DFT results

## Cu2FeSnS4 (Fmm2), +3.38% shear strain between [010] and [100]
PBEsol results
net spin moment: 0.00 μB per atom

## HfVO4 (P21), spins alternating (010) planes
LDA+U results
net spin moment: 0.00 μB per atom

## CoFe (Amm2), (100)-plane biaxial strain: +1.2%
PBEsol results
net spin moment: 2.15 μB per atom
experiment: unstrained CoFe (Pm-3m): saturation moment per atom 2.4 μB (nearly complete atomic order)

## Fe2CoPd3Ni2 (Pmmm)
LDA results
net spin moment: 1.22 μB per atom

## cubic perovskite barium ruthenium trioxide (Pm-3m)
PW91 results
net spin moment: 0.35 μB per atom
experiment: saturation moment per atom 0.16 μB (3C cubic perovskite)

## CrMoC2 (R-3m), (0001)-plane biaxial strain: +1%
LDA results
net spin moment: 0.43 μB per atom

## Sr2RuNbO6 (P4/mmm)
SCAN results
net spin moment: 0.00 μB per atom

## Fe2CoNi (P-6m2)
LDA results
net spin moment: 1.29 μB per atom

## YW2Fe10 (Immm)
PBE results
net spin moment: 1.41 μB per atom

## Ta7Fe6 (R-3m), +1.6% biaxial strain in the (0001) plane
r2SCAN results
net spin moment: 0.76 μB per atom

## B2 MnRh
PBE results
net spin moment: 2.05 μB per atom

## GdNiTl4 (Cmcm)
PBE+U results
net spin moment: 1.22 μB per atom